First-principles data

LiCrO₂ [Pnma] by r²SCAN -> enthalpy of formation -2.40 eV per atom
(100)-oriented ordered BaHf₀.₅Ti₀.₅O₃ surface [Fm3̄m] by r²SCAN -> surface formation energy 1.20 J m-2
CoFe2S4 [Imma], double counting: fixed, bands: r2scan, kelvin: 600, wavelength: 5000 by r2SCAN+DMFT at 600 K with no U on the anions and a fixed double counting -> calculated paramagnetic-state gap in the dynamical mean-field theory calculation of optical properties 0.0 eV, 5000 nm optical reflectivity within DMFT 81 %, optical absorption coefficient α at λ = 5000 nm (DMFT) 23.2 per μm, ratio of DMFT to DFT optical spectral weight up to 0.5 eV 60 %, share of incident solar energy absorbed by a flat surface in DMFT 52 %, visible light transmittance of a 10 nm metal film (DMFT) 35 %
ordered Mg₀.₂Zn₀.₈S [I4̄], wavelength: 248, thickness: 2000, diameter: 50, bias: 3, gap: HSE06, bands: semilocal by a photodiode's simulation (drift-diffusion, with HSE06's gap and AMSET on r2SCAN's bands) -> photodiode cut-off frequency 11.33 GHz, QE (λ = 248 nm) 100 %, η × f_3dB 11.33 GHz, saturation photocurrent density 552.3 A/cm²
calcite-type AlBO₃ [R3̄c] by r²SCAN -> atomic volume 7.9 A^3/atom [measured: volume = 7.91 Å³/atom (diffraction)]
Hf4N3 [I-43m] by r²SCAN -> maximum local magnetic moment 0.04 μ_B, J_s 0.03 T, abs(P(E_F)) 17 %
TiNb₄W₂Zn [P4mm] by r²SCAN -> magnetization M 0.00 Bohr magnetons per atom
CaNiN [P4₂/mmc], double counting: following, bands: r2scan, kelvin: 600, wavelength: 5000 by r2SCAN+DMFT at 600 K with no U on the anions, paramagnetic, from the conductivity under 0.5 eV -> effective plasma frequency ω_p from the DMFT optical spectral weight below 0.5 eV 3.81 eV
MnV₅Cl₁₂ [P3̄m1] by r2SCAN+U+rVV10 -> bulk modulus B 28 GPa
BiBr₃ [R3̄c] by r²SCAN -> shear modulus 11 GPa, tensile modulus 28 GPa
MgRu₂Ir₃ [P6̄m2] by r2SCAN, intrinsic part, bands filled at 300 K -> collinear spin Hall conductivity from r2SCAN with spins parallel to the spin current 292 ħ/e S/cm, spin Hall conductivity σ_SH from the r2SCAN meta-GGA -134 ħ/e S/cm
(101̄3)-oriented InSnBi surface [P6₃/mmc] by r2SCAN+rVV10 -> surface formation energy 0.51 J m-2
Cu₂Be₁₃Te₁₄ [R3m] by r2SCAN+rVV10 -> bulk modulus B 62 GPa
BaLa₄Si₃O₁₃ [P6₃] by r2SCAN, at 300 K with vibrations -> vibrationally corrected r²SCAN volume at 300 K 14.62 A^3/atom
(112)-oriented Ir₃ZnGa₄ surface [P4̄n2] by r²SCAN -> surface formation energy 1.55 J m-2
Bi2Ti2O7 [P21], temperature: 300 by Boltzmann equation in the hybrid HSE06 -> HSE06-BTE ⟨κ_l⟩ at 300 K 1.34 W/m·K, lattice thermal conductivity along the least conductive direction at 300 K (BTE, HSE06) 1.05 W/m·K, ratio of largest to smallest principal lattice thermal conductivity at 300 K from the phonon Boltzmann equation at the HSE06 level 1.73, mode-averaged phonon linewidth normalized by frequency at 300 K with the HSE06 hybrid functional 6.0 %, relative coherence contribution to the lattice thermal conductivity at 300 K (HSE06) 64 %
SrCu₈Au₄Zn [I4/mcm] by r²SCAN -> enthalpy of formation -0.17 eV per atom
WBe₂C₂ [P6₃/mmc], non-spin-polarized by HSE -> calculated direct band gap 0.37 eV, density 9.40 g/cm³
tetragonal Sr₂MgTeO₆ by r2SCAN, without spin-orbit coupling, over all directions -> m_e* 0.45 m_e
Rb₂BaSnTe₄ [P2₁/c] by r2SCAN+rVV10 -> calculated VBM–CBM gap 1.57 eV
LiMg₂Be₈AlN₈ [C2/m], gap: HSE06, wavelength: 589, thickness: 500 by r2SCAN with independent particles and HSE06's gap, at 589 nm -> refractive index at 589 nm (for photon energies below the direct gap) 2.08, Δn at 589 nm (for hν < direct E_g) 0.088
Cu₅ZnTi₄Ta₄O₂₄ [P222] by r2SCAN+U -> atomic volume 10.9 A^3/atom
CuTeSe [P3m1] by vdW-DF3-opt2 -> density 7.18 g/cm³, energy relative to competing phases 36 meV per atom, total density of states (TDOS) at E_F 0.50 per eV per atom
BaB₆O₄N₄ [C2/c] by HSE -> calculated direct band gap 5.99 eV, density 3.00 g/cm³, energy relative to competing phases 18 meV per atom